compound & space group & case & theory & remark & magnetic moment [μ_B/atom] & observed \\
\hline
CoCuPd$_8$ & Cmmm & under 3 GPa pressure & PBEsol & - & 0.39 & - \\
Ni$_9$FeSn$_2$ & Immm & - & rVV10 & - & 0.37 & - \\
V$_3$GaO$_8$ & Cm & -2.4% strain applied along the [010] axis & PBEsol+SOC & - & 0.17 & - \\
CoPt3 & C2/m & +2.4% biaxial strain in the (001) plane & r²SCAN & - & 0.80 & unstrained Co0.25Pt0.75 (Pm-3m): saturation moment per atom 0.61 μB \\
Ba$_2$CrNbO$_6$ & Fm$\bar{3}$m & - & HISS & not the ground state & 0.30 & - \\
V$_2$Pt$_2$S$_6$TeSe & Cm & - & r²SCAN & - & 0.17 & - \\
Mo2Co3Cu & P-6m2 & - & r²SCAN-L & - & 0.51 & - \\
NiPd & R$\bar{3}$m & - & HSE06 & - & 0.73 & - \\
Pr2CoCu3B4 & C222 & - & PBEsol+SOC & - & 0.42 & - \\
Co$_3$Ge & Pm$\bar{3}$m & - & HSE12s & - & 1.29 & - \\
Fe2Pd3Au & P4/mmm & - & HSE06 & - & 1.27 & - \\
VSe & P63/mmc & -2.4% biaxial strain in the (0001) plane & TPSS & not the ground state & 1.34 & - \\
Co$_5$As & Cmmm & - & PBEsol+SOC & - & 0.98 & - \\
VFeF6 & R-3 & -1% biaxial strain in the (0001) plane & optB88-vdW & - & 0.38 & - \\
Cu2Sb-type MnAlGe & - & -1% strain applied along the [001] axis & AM05 & - & 0.70 & unstrained MnAlGe (Cu2Sb type, P4/nmm): saturation moment per atom 0.567 μB (spontaneous moment) \\
MnNi$_5$ & Cmmm & - & HISS & - & 1.49 & - \\
defect chalcopyrite MnGa$_2$S$_4$ & - & -1.5% equibiaxial strain in (001) & r²SCAN+rVV10 & - & 0.71 & - \\
Sr$_2$FeCuO$_6$ & R$\bar{3}$ & using the Sr$_2$FeAuO$_6$ cell parameters & PBEsol & - & 0.39 & - \\
CoNi & Pm$\bar{3}$m & - & r²SCAN+SOC & - & 1.31 & Co0.5Ni0.5 (alloy, fcc, Fm-3m): saturation moment per atom 1.173 μB (298 K) \\
Co$_4$AlIn$_2$Ge & Pmmm & - & GAM & - & 0.30 & - \\
VIn$_2$F$_4$ & I4/mmm & - & r²SCAN & - & 0.29 & - \\
Ca$_2$FeO$_2$F$_2$ & I4/mmm & - & r²SCAN-L & - & 0.46 & - \\
Cu$_2$SiO$_4$ & I$\bar{4}$2d & +1.6% equibiaxial strain in (001) & WC & - & 0.01 & - \\
Fe4Pt5 & I4/mmm & - & HSE06 & - & 1.79 & - \\
NbReSe$_2$Te$_2$ & P3m1 & - & r²SCAN & - & 0.11 & - \\
CaNi$_4$S$_6$O$_2$ & R$\bar{3}$m & - & HSE03 & - & 0.15 & - \\
FeIrRhGe & F$\bar{4}$3m & - & LDA (VWN) & - & 0.88 & - \\
HgMnSeTe & P3m1 & - & MS-PBEl & not the ground state & 1.25 & - \\
NbCo2 & Immm & - & LDA & - & 0.48 & - \\
CoZnSn$_2$O$_6$ & R3 & - & HISS & - & 0.30 & - \\
Mg2NiO3 & Immm & - & PBE0-1/3 & - & 0.00 & - \\
MnCo$_2$FeN & P4/mmm & - & r²SCAN & - & 1.89 & - \\